Computed values

Within SevenNet-l3i5 (machine-learned potential), InLa2Te [R-3m] (remark: doubtful: it relaxed to a cell whose proportions differ from the given one's by over 8%; without LO-TO splitting) is found to have a highest optical phonon frequency at Γ of 107 cm^-1.
CaPtPd2 [P4/mmm] was studied in HSE06 hybrid DFT (remark: without LO-TO splitting), where its highest optical phonon frequency at Γ equals 230 cm^-1.
NiAg6 [I4/mmm] was studied in MACE-MPA-0 (machine-learned potential) (remark: without LO-TO splitting), where its highest optical phonon frequency at Γ equals 175 cm^-1.
FeMn2S4 [C2/m] was studied in SevenNet-l3i5 (machine-learned potential) (remark: without LO-TO splitting), where its highest optical phonon frequency at Γ equals 450 cm^-1.
Within SevenNet-l3i5 (machine-learned potential), PtPdGeSi [Pm] (remark: without LO-TO splitting) is found to have a highest optical phonon frequency at Γ of 352 cm^-1.
Within PET-OMat-S (machine-learned potential), Cu2RhFe [P4/mmm] (remark: without LO-TO splitting) is found to have a highest optical phonon frequency at Γ of 247 cm^-1.
When FeS2 (Pnnm) is measured, the highest zone-centre phonon is 455 cm⁻¹ (Raman scattering). marcasite FeS2 [Pnnm] was studied in MACE-MPA-0 (machine-learned potential) (remark: without LO-TO splitting), where its highest optical phonon frequency at Γ equals 396 cm^-1.
YSc2Se [R3m] was studied in PET-MAD-S 1.6 (machine-learned potential) (remark: without LO-TO splitting), where its highest optical phonon frequency at Γ equals 234 cm^-1.
In2ZnTi [P4/mmm] was studied in WC (remark: without LO-TO splitting), where its highest optical phonon frequency at Γ equals 247 cm^-1.
Cd3PbTe4 [R3m] was studied in PET-OMAD-S (machine-learned potential) (remark: without LO-TO splitting), where its highest optical phonon frequency at Γ equals 152 cm^-1.
In7GaP5Sb3 [R3m] was studied in DFT (PBEsol) (remark: without LO-TO splitting), where its highest optical phonon frequency at Γ equals 338 cm^-1.
Within DFT (PBEsol), MoTi4GeSi2 [Imm2] (remark: without LO-TO splitting) is found to have a highest optical phonon frequency at Γ of 356 cm^-1.